First-principles data

According to revPBE, GeCr2SiSe6 [R3] has a mh* (harmonic average over directions) of 2.036 m₀ and a maximum local spin moment of 2.854 Bohr magnetons.
At the CHGNet 0.3.0 (machine-learned potential) level, KNaPbN₂ [P-4m2, No. 115] (under uniaxial strain of +0.75% in the [110] direction) shows a V/N of 21.0 A^3/atom.
At the DFT-LDA level, Lu₃In₂As₅ [C2/m, No. 12] shows a crystal density of 8.485 g/cc, a ⟨dNN⟩ of 2.780 Å, a length of lattice vector a of 13.14 Å, a unit-cell parameter b of 3.979 Å, a lattice constant c of 9.743 Å and a cell angle beta (conventional cell) of 119.8 degrees.
According to DFT (PBE), Pb₂HfRuO₆ [P4/mmm, No. 123] (under 5 GPa pressure) has a calculated band gap Eg of 0.00 eV.
At the PBE+D3(BJ) level, SbSI [Pnma] shows an average electron effective mass of 0.33 m₀.
At the DFT-LDA level, AgMg₂GaSe₄ [Pmn2₁, No. 31] shows a V/N of 25.1 A^3/atom.
According to SevenNet-0 (machine-learned potential), MnFe2Ni9 [P-3m1] has a heat of formation of -0.05 eV atom⁻¹.
At the DFT (PBE) level, KBBF (KBe₂BO₃F₂) (-0.75% biaxial strain parallel to (0001)) shows a wavenumber of the lowest-lying optical phonon at the Brillouin zone centre (negative if imaginary) of 76.34 cm⁻¹, an average high-frequency dielectric constant of 2.156, a n_avg (long-wavelength limit, mean over directions) of 1.468 and a birefringence (ne − no) of -0.089. Measurements on unstrained KBe2BO3F2 (R32) find a refractive index of 1.472 (single crystal, at 589.3 nm, in the basal plane, oil immersion) and a size of the birefringence of 0.088 (at 400 nm, optically negative).
At the PET-OMat-S (machine-learned potential) level, HfZr2O6 [C2] shows a wavenumber of the lowest-lying optical phonon at the Brillouin zone centre (negative if imaginary) of 30.25 cm⁻¹.
According to DFT (PBE), V₉Au₂Al [Pmmm, No. 47] has a V/N of 14.2 A^3/atom.
According to AM05, chalcopyrite copper gallium sulfide [I-42d, No. 122] has a calculated band gap Eg of 0.90 eV. As measured, it has a band gap of 2.4 eV (chalcopyrite).
According to DFT (PBE), AuMn [Pm-3m] (remark: not the ground state) has a mean density of states in a window of roughly ±0.2 eV centred on EF of 0.521 states/eV per atom, a Fermi velocity averaged over the Fermi surface of 7.261 10⁵ m/s, a degree of spin polarisation around EF of -37.99 % and a maximum local spin moment of 4.283 Bohr magnetons. In the lab, AuMn (distorted CsCl type, P4/mmm) shows an ordered moment of 3.5 μB (for Mn).
According to DFT (PBE), CoPt₂Ni [Pmmm, No. 47] has a mean density of states in a window of roughly ±0.2 eV centred on EF of 1.175 states/eV per atom, a Fermi velocity averaged over the Fermi surface of 3.017 10⁵ m/s, a degree of spin polarisation around EF of -57.36 %, a maximum local spin moment of 1.949 Bohr magnetons, an unscreened plasma energy averaged over polarisation directions of 6.213 eV and a directionally averaged resistivity–mean free path product of 6.441 10⁻¹⁶ Ω m².
According to DFT (PBE), a sheet of SnBiInTe4 (+0.75% biaxial strain in its plane) has an average electron effective mass of 0.27 m₀.
At the DFT-LDA level, AlInGa₆P₂As₆ [Cm, No. 8] (shear strain of +1.5% between the [100] and [010] directions) shows a strain-induced change in total energy of 0.737 meV atom⁻¹ and a tangential stress of 0.706 GPa.
At the DFT (PBEsol) level, Ga2AlP3 [P3m1] (-2.4% uniaxial strain along [1-100]) shows a ⟨ε⊥⟩ of 0.600 %.
According to DFT (PBE), rock-salt yttrium monosulfide [Fm-3m, No. 225] has a calculated band gap Eg of 0.00 eV. Experiment gives it a band gap of 0 eV (a metal, no gap).
At the HSE06@PBE level, Ba2YNbO6 [Fm-3m] shows a calculated band gap Eg of 4.91 eV. When Ba2YNbO6 (Fm-3m) is measured, the band gap is 3.8 eV (powder, diffuse reflectance).
At the DFT (PBE) level, ordered Ga₀.₇₅Al₀.₂₅As [P3m1, No. 156] (under uniaxial strain of -1.5% in the [0001] direction) shows a strain-induced change in total energy of 2.313 meV atom⁻¹ and a uniaxial tensile stress (negative in compression) of -2.018 GPa.
According to PET-MAD-S 1.6 (machine-learned potential), ordered K₀.₆Na₀.₄Cl [Immm, No. 71] (under uniaxial strain of +1% in the [010] direction) has a strain-induced change in total energy of 0.393 meV atom⁻¹ and a uniaxial tensile stress (negative in compression) of 0.444 GPa.
According to DFT (PBE), MnAuAl4 [I422] (-0.75% uniaxial strain along [001]) has a length of lattice vector a of 6.192 Å, a lattice constant c of 5.126 Å, a crystal density of 6.079 g/cc, a ⟨dNN⟩ of 2.621 Å, a shortest bond length from Mn to its first coordination sphere of 2.563 Å and a longest Mn–X distance (X = first-shell neighbor) of 2.651 Å.
According to SevenNet-0 (machine-learned potential), PbMg₅S₃Se₃ [Cm, No. 8] (under 8 GPa pressure) has a V/N of 21.8 A^3/atom.
At the DFT (PBEsol) level, MnS (manganese sulfide) [P6₃/mmc, No. 194] (remark: doubtful) shows a mean density of states in a window of roughly ±0.2 eV centred on EF of 0.345 states/eV per atom.
According to PET-MAD-S 1.6 (machine-learned potential), Mg₃S₂Se [I-4m2, No. 119] has a heat of formation of -1.60 eV atom⁻¹.